DFT results

Calculations on CeVO4 (cerium vanadium oxide) (C2/m, #12) with r²SCAN yield a crystal density of 4.64 g/cm³, a formation energy with respect to competing phases of 160 meV/atom and a cohesive energy (E_coh) of 6.43 eV/atom. Experiment gives CeVO4 (wakefieldite, zircon type, I41/amd) a density of 4.8 g/cm³ (calculated from X-ray cell, natural mineral with small Pb content). With r²SCAN, we obtain for TiPt5Ge (titanium platinum germanide) (P4/mmm, #123) a crystal density of 16.56 g/cm³, a cohesive energy (E_coh) of 6.04 eV/atom and a DOS(EF) of 0.185 per eV per atom. Calculations on Y2Mn3Ni intermetallic (R-3m, #166) with LDA yield a cell volume per atom of 14 Å^3/atom. Calculations on MnB4 (Pnnm) with r²SCAN yield a compression modulus of 280 GPa. In experiments on MnB4 (monoclinic, Peierls-distorted, P21/c), the bulk modulus is 254 GPa (synchrotron powder X-ray diffraction in diamond anvil cell). Calculations on GeV3OS4 (P-1, #2) with r2SCAN+rVV10 yield a cell volume per atom of 16 Å^3/atom. With r²SCAN, we obtain for Cu2Zn3O4 (P1) a total magnetic moment per atom of 0.0 μ_B/atom. With r2SCAN+U, we obtain for Cu3Al2O6 (copper aluminum oxide) (C2/m, #12) a crystal density of 5.35 g/cm³. With r²SCAN, we obtain for the (101) surface of MgVO2 (P2/c) a VBM depth below vacuum of 1.8 eV.